GW (G0W0@r2SCAN) predicts that rhombohedral MgCd₃S₄ [R3m, no. 160] has a calculated E_g^dir of 2.592 eV. PET-OMAD-S (machine-learned potential) predicts that cubic YPt₇ [Fm3̄m, no. 225] has a frequency of the lowest Γ-point optical mode (negative values denote imaginary frequencies) of 89.81 cm^-1. DFT (r2SCAN) predicts that orthorhombic Co₂Au₅Si [Pbam, no. 55] has a magnetic moment per atom of 0.37 μB per atom. DFT-LDA gives tetragonal Ta₂Ag₉Ni [P4/mmm, no. 123] (on the lattice of Ta2Pt9Ni) (remark: doubtful: a missing or small moment may come from starting with too little spin, or none) a max. atomic spin moment m_s of 0.000 μB. DFT (PBEsol) gives cubic Laves phase PuRu₂ a ΔH_f of -0.19 eV atom⁻¹. DFT-LDA predicts that trigonal Zr₂PtS₆ [P3̄1m, no. 162] (-1% biaxial strain in the (0001) plane) has a calculated band gap of 1.01 eV. hybrid DFT (HSE06) gives rhombohedral MnNiS₂ [R3̄m, no. 166] a magnetic moment per atom of 0.73 μB per atom. DFT (PBEsol) gives monoclinic HfTa₂TiO₈ [P2/m, no. 10] (at 5 GPa) a magnetic moment per atom of 0.11 μB per atom. PET-OMAD-S (machine-learned potential) predicts that orthorhombic TaMo₆ [Fmmm, no. 69] has a ΔH_f of -0.03 eV atom⁻¹. DFT (r2SCAN) predicts that TiAl3-type Pd₃In (-3% biaxial strain in the (001) plane, other dimensions held) has an average nearest-neighbor distance of 2.750 angstrom, a shortest Pd–neighbor distance in the first coordination shell of 2.750 angstrom and a maximum first-shell Pd–neighbour separation r_max of 2.830 angstrom. PET-OMat-S (machine-learned potential) gives triclinic CuMnO₂ [P1̄, no. 2] a bulk elastic modulus of 114 GPa. In the lab, CuMnO2 (monoclinic distorted delafossite, C2/m) shows a bulk modulus of 116 GPa (powder, synchrotron XRD in diamond anvil cell). PBEsol+SOC gives Sc2ZrCo3 [P4/mmm] (remark: doubtful) a magnetic moment per atom of 0.11 μB per atom. DFT (PBEsol) predicts that DyPtSb [I-4m2] (at 6 GPa) has a V/N of 22.2 Å³/atom. PET-OMat-S (machine-learned potential) gives Ru2NiAl [Fm-3m] a polycrystalline P-wave velocity of 5.891 km/s, a v_t (polycrystal) of 3.000 km/s and an elastic Debye temperature θ_D of 425.6 K. PET-OMat-S (machine-learned potential) predicts that cubic Fe₂CoGe [F4̄3m, no. 216] (+2% uniaxial strain along [001], other dimensions held) has a strain energy of 3.623 meV per atom and a uniaxial stress (tension positive) of 4.811 GPa. DFT-LDA gives trigonal MnP₂Se₂ [P3̄m1, no. 164] an average DOS within approximately ±0.2 eV of the Fermi level of 0.625 states/eV per atom, a max. atomic spin moment m_s of 2.061 μB, a MAE per atom (> 0 for easy axis) of -0.099 meV per atom, a magnetocrystalline anisotropy constant K (K > 0 for an easy axis) of -0.808 MJ/m³ and an orbital moment m_orb of the most strongly magnetic element of 0.020 μB.